hafnium tin platinum selenide (HfSnPt₂Se₈) (No. 10) by r²SCAN+rVV10 => cell length a 6.391 Å, lattice constant b 3.763 Å, unit-cell edge length c 11.89 Å, mass density 7.664 g/cm³, avg. NN distance rNN 2.560 Å, angle between the a and c axes of the conventional cell 90.05 degrees
C18H10F3NO6S4 (P-1), at 1 GPa by DFT (LDA) (remark: doubtful) => hole effective mass (harmonic mean over directions) 6.736 mₑ
C₁₄H₁₆Cl₂N₂O₆ (No. 2), at p = 8 GPa by DFT (LDA) => average electron effective mass 3.67 mₑ
cesium tin bromide (CsSn₂Br₅) (No. 140), -3% [110] uniaxial strain by DFT (PBEsol) => V/N 32.8 A^3/atom; vs experimental value: unstrained CsSn2Br5 (I4/mcm): volume = 34.36 Å³/atom (diffraction)
γ-magnesium hydride, -0.8% [010] uniaxial strain by r²SCAN+D4 => V/N 9.6 A^3/atom; vs experimental value: unstrained MgH2 (P42/mnm): volume = 10.27 Å³/atom (diffraction)
TaNb₅C₃Se₆ (No. 8) by HSE03 => calculated band gap 0.00 eV
HgSnSeTe (No. 38) by r²SCAN+rVV10 => N(E) within ~0.2 eV of EF 0.354 states/eV per atom
vanadium manganese germanide (VMn₂Ge) (No. 123), +2.4% biaxial strain in (100), no Poisson relaxation by MACE-MPA-0 (machine-learned potential) => E_strain 15.84 meV/atom, average in-plane stress (tensile positive) 7.970 GPa